Formula, Symmetry, experimental value, Theory, Result
cubic Laves phase Au2Bi, -, density 15.46 g/cm³ (maldonite), r²SCAN, density 15.49 g cm⁻³; decomposition energy (negative if stable) 21 meV atom⁻¹; E_coh per atom 3.02 eV per atom; Fermi-level density of states 0.21 per eV per atom
In1 Na1 Pb6, No. 187, -, r²SCAN, α²F-weighted log-average phonon energy from r2SCAN 4.7 meV; r2SCAN London penetration depth λL in the clean limit 60 nm; coherence length ξ of the defect-free superconductor calculated with the r2SCAN functional 62 nm; relative spread of the superconducting gap Δk across the Fermi surface in r2SCAN 26 %; λ⟨ω²⟩ (r2SCAN) 47 meV²
Br1 Pb2 Te2 Tl1, No. 139, -, r²SCAN+rVV10, computed E_gap 1.36 eV
Hg1 O5 Te2, No. 60, -, HSE06, computed smallest direct gap 3.13 eV
barium hydride chloride, No. 129, volume 23.32 Å³/atom (diffraction), r²SCAN+D3, average volume per atom 22.9 Å3/atom
Au1 Ra1, No. 63, -, r²SCAN, average volume per atom 36.4 Å3/atom
SrPdTl2, Cmcm, -, r²SCAN with spin-orbit coupling, Eg (r2SCAN+SOC) 0.00 eV; r2SCAN topological gap 0.00 eV
Y2C2HCl, No. 12, -, r²SCAN+rVV10, average volume per atom 16.3 Å3/atom
rhombohedral ZnIn2S4, R3m, "band gap 2.86 eV (300 K, direct, allowed, optical)", HSE06, computed E_gap 1.04 eV
RhPb4, I422, -, r²SCAN, average volume per atom 26.5 Å3/atom
K1 Pb3 Sb1 Te5, No. 160, -, r²SCAN+rVV10, average volume per atom 35.0 Å3/atom
Li4 O5 W1, No. 79, -, r²SCAN, ε∞ (r2SCAN) 3.83